Calculated properties

Crystal & Space group & System & experimental value & Method & Result \\
\hline
9R Li & R-3m & - & volume = 21.06 Å³/atom (20 K, diffraction) & r²SCAN & volume 21.1 Å³/atom \\
MgCd$_2$ZnS$_4$ & I$\bar{4}$ & temperature: 300, mass of: S, mass: 79.0 & - & Boltzmann equation in r2SCAN+rVV10, with S's mass set to 79 & share of the lattice thermal conductivity that is tunnelling between modes at 300 K by the Boltzmann equation in r2SCAN, with one element's mass changed 1.40 %; share of the heat-carrying phonons' scattering that is by four-phonon collisions at 300 K by the Boltzmann equation in r2SCAN, with one element's mass changed 15.4 %; free path beyond which half of the heat is carried at 300 K by the Boltzmann equation in r2SCAN, with one element's mass changed 130.7 nm; lattice thermal conductivity along a at 300 K by the Boltzmann equation in r2SCAN, with one element's mass changed 6.76 W/(m K); lattice thermal conductivity along b at 300 K by the Boltzmann equation in r2SCAN, with one element's mass changed 6.76 W/(m K); lattice thermal conductivity along c at 300 K by the Boltzmann equation in r2SCAN, with one element's mass changed 6.21 W/(m K) \\